First-principles data

We ran LDA on trigonal ordered Sn0.25Ge0.75 (space group P3m1) (-2.4% uniaxial strain along [0001]) and found that its energy relative to the unstrained cell is 5.677 meV/atom and its uniaxial stress, positive in tension is -2.982 GPa.
We ran GW (G0W0@PBE) on trigonal WSSe (space group P-3m1) (+4.5% shear strain between [1-100] and [11-20]) and found that its computed band gap is 1.1 eV. Measurements on WSSe (P3m1) find an optical gap of 1.84 eV (film, 1 layer, photoluminescence band centre).